Simulation summary

Crystal, Space group, Method, Bulk modulus [GPa], experimental value
CaB6 (calcium boride), Pm-3m, BEEF-vdW, 148, "bulk modulus 170 GPa (powder, synchrotron XRD in a diamond anvil cell at room temperature)"
diopside (CaMgSi2O6), C2/c, "PET-OMat, Reuss's bound at 300 K, on a structure that the potential relaxed and DFT didn't", 85, "bulk modulus 114.4 GPa (diopside, 298 K, isothermal)"